Computed values

DFT (r2SCAN) run on MnBi2FeO6 (space group R-3) finished: calculated energy gap = 0.0 eV
r2SCAN+rVV10 run on alpha2-Ti3Al, [1-100], [0001] shear strain component = +5.4% finished: calculated energy gap = 0.0 eV [experimental value: unstrained Ti3Al (P63/mmc): band gap = 0 eV (metallic, no gap)]
DFT-PBEsol run on SnSe2 (space group Pbcn, No. 60) finished: calculated energy gap = 0.0 eV [experimental value: SnSe2 (phase not stated): band gap = 1.0 eV (single crystal, indirect, forbidden transitions, optical absorption)]
hybrid DFT (HSE06) run on Ga6N2P3As (space group Cm, No. 8) finished: calculated energy gap = 0.4 eV
DFT (r2SCAN) run on Sn3SeTe2 (space group I4/mmm, No. 139), ε_[001] = +0.5%, uniaxial finished: calculated energy gap = 0.0 eV
DFT (r2SCAN) run on CaGaSbS (space group R3m) finished: calculated energy gap = 1.0 eV
DFT (r2SCAN) run on LaNiRuSn2 (space group P4/nmm, No. 129) finished: calculated energy gap = 0.0 eV
hybrid DFT (HSE06) run on CuPbH6 (space group R-3m, No. 166) finished: calculated energy gap = 0.0 eV
optB88-vdW run on RbGeO (space group I4/mmm, No. 139), under an applied pressure of 2 GPa finished: calculated energy gap = 0.0 eV
hybrid DFT (HSE06) run on KNaPuCl6 (space group Cm, No. 8), under biaxial strain of +3% in the (001) plane, other dimensions fixed finished: calculated energy gap = 3.2 eV
hybrid DFT (HSE06) run on MgAgCd2Te4 (space group Ama2) finished: calculated energy gap = 0.0 eV
PBEsol+DMFT run on BaV3O8 (space group P21/m, No. 11) finished: calculated energy gap = 0.9 eV
r2SCAN0 run on Ba2Zn2Se3S (space group Pm) finished: calculated energy gap = 3.8 eV
r2SCAN+rVV10+SOC run on Pb4CGe3 (space group P3m1, No. 156) finished: calculated energy gap = 0.0 eV
DFT-PBEsol run on IrCo4 (space group C2/m), -1.6% uniaxial strain along [100] finished: calculated energy gap = 0.0 eV
hybrid DFT (HSE06) run on Ba4Pd (space group Pm-3m) finished: calculated energy gap = 0.0 eV
TPSS run on Sn2Si4C3Ge3 (space group Pmm2, No. 25), biaxial ε∥ = +2%, (010) plane finished: calculated energy gap = 0.0 eV
DFT (LDA) run on PdCu2Al3 (space group P4/mmm, No. 123), biaxial ε∥ = -1.6%, (001) plane finished: calculated energy gap = 0.0 eV
hybrid DFT (HSE06) run on A15 Nb3Al, uniaxial ε_[001] = -1.5%, ε⊥ = 0 finished: calculated energy gap = 0.0 eV [experimental value: unstrained Nb3Al (Pm-3n): band gap = 0 eV (a metal, no gap)]
optPBE-vdW run on NiAg2Al3 (space group P3m1, No. 156) finished: calculated energy gap = 0.0 eV
hybrid DFT (HSE06) run on BePb3Te3S (space group R3m, No. 160) finished: calculated energy gap = 1.1 eV
hybrid DFT (HSE06) run on TlCu3Se2 (space group C2/m), +1.5% biaxial strain in the (001) plane finished: calculated energy gap = 1.1 eV
DFT-PBEsol run on Pb2CdSnTe4 (space group R3m), -0.5% uniaxial strain along [0001] (remark: doubtful: the gap is so narrow that the bands may be crossed or inverted) finished: calculated energy gap = 0.1 eV
revTPSS run on Mo2VSi2 (space group P4/mbm, No. 127), in the Ti2VSi2 lattice finished: calculated energy gap = 0.0 eV